First-principles data

vdW-DF2 predicts that the (110) surface of Ni2B in Fm-3m (8.5 Å film) (remark: doubtful: it includes the strain energy of another functional's geometry) has a specific surface energy of 1.65 J/m². HSE06+D3(BJ) predicts that an isolated sheet of monoclinic Br2OY2 in C2/m (1 layer) (remark: doubtful: this k-mesh is coarse for a metal) has an electron affinity (EA) of 3.98 eV. HSE06 gives the (100) surface of Cd2Zn3S5 in C2 (8.8 Å film) an IP of 6.24 eV. PET-OMat-S (machine-learned potential) predicts that the Hf_Sc defect (11-fold site) in trigonal P2RuSc6 in P31m (1 in 18) has a substitution energy of 0.36 eV. WC predicts that the (010) surface of Ga3AlP3As in Pmm2 (9.7 Å film) has an electron affinity (EA) of 4.34 eV. vdW-DF3-opt1 predicts that tetragonal Bi2Cu2InO4Se2 in I4/mmm has a DOS within ~0.4 eV of EF of 0.273 states/eV per atom. r2SCAN predicts that the Cu_i (q = 0) defect in monoclinic germanium monoselenide (GeSe) in Cm (30-atom cell, Ge-rich) has an E_f of 1.03 eV. MACE-MPA-0 (machine-learned potential) predicts that the Cd_V defect in C15 TaV2 in Fd-3m (1 in 16) has a substitution energy of 1.90 eV. HSE06 gives the (010) surface of Ga3NAsSb in Imm2 (5.9 Å film) (remark: doubtful: it includes the strain energy of another functional's geometry) a specific surface energy of 0.47 J/m². HSE06 gives the (11-20) facet of trigonal AuInNi2Sb in P3m1 (6.3 Å film) a DOS within ~0.2 eV of EF of 0.467 states/eV per atom. r²SCAN+rVV10 gives a neutral N-on-P antisite in In5NP4 in I-4 (30-atom cell, from the pure elements) (remark: doubtful: it includes the strain energy of another functional's geometry) an E_f of 1.29 eV. PBEsol predicts that monoclinic Al4AsCdP2SbSe in Pm has a hole eff. mass (directional harmonic avg.) of 0.306 m_e and an energy relative to the composition-weighted average of CdAl4SbAs3Se and CdAl4SbP3Se in their Pm forms of -0.221 meV/atom. r2SCAN predicts that monoclinic C3Ge2Si4Sn in Cm has an average Sn nearest-neighbor distance of 2.251 Å and an average Ge nearest-neighbor distance of 2.215 Å. PBEsol+DMFT predicts that the Ti_Mn defect (site 1 of 3) in rhombohedral GaMn in R-3m (1 in 13) has a largest long-lived d-shell local moment in the paramagnetic state of 1.828 Bohr magnetons and a largest instantaneous d-shell magnetic moment of 2.595 Bohr magnetons. r2SCAN gives orthorhombic indium monosulfide (InS) in Pnnm a cell parameter a of 4.693 Å, a lattice constant b of 10.67 Å and a lattice constant c of 3.964 Å. As measured, it has a = 4.451, b = 10.65, c = 3.946 Å (orthorhombic, single crystal, 275 K, single-crystal X-ray diffraction, on the paper's own axes). HSE06 predicts that the V_Ga (q = 0) defect (site 1 of 4) in monoclinic Ga4GeSe7 in Pc (48-atom cell, from the pure elements) (remark: doubtful: it includes the strain energy of another functional's geometry) has an E_f of 3.40 eV. r2SCAN predicts that the (11-20) facet of rhombohedral CsO2Tl in R-3m (3.5 Å film) has a specific surface energy of 0.21 J/m². r²SCAN+rVV10 predicts that the (100) facet of tetragonal Ga3MgPt in I4mm (7.6 Å film) (remark: doubtful: it includes the strain energy of another functional's geometry) has a specific surface energy of 1.12 J/m². r2SCAN gives Sc4Ru3Si in P4/mmm a DOS within ~0.2 eV of EF of 0.483 states/eV per atom. HSE06 predicts that the (100) facet of orthorhombic O4PtSn in Cmmm (13.1 Å film) has a computed Eg of 1.34 eV. PBEsol predicts that the Te_S defect (next to 4 Bi) in monoclinic Bi2CsCuS4 in P21/m (1 in 16) has a substitution energy of 0.60 eV. PBEsol+SOC gives the (100) facet of tetragonal CoMo2Ni in I4/mmm (3.7 Å film) a largest on-site spin moment of 0.000 Bohr magnetons. HSE06 gives rhombohedral Pb7Se6Te in R-3m a computed largest energy gap near the Fermi level of 0.858 eV and a computed highest occupied to lowest unoccupied eigenvalue gap of 0.858 eV. MGGAC predicts that the V_Co (q = 0) defect in tetragonal Al3Co2Ru in P4/mmm (24-atom cell) has a DOS within ~0.4 eV of EF of 0.420 states/eV per atom.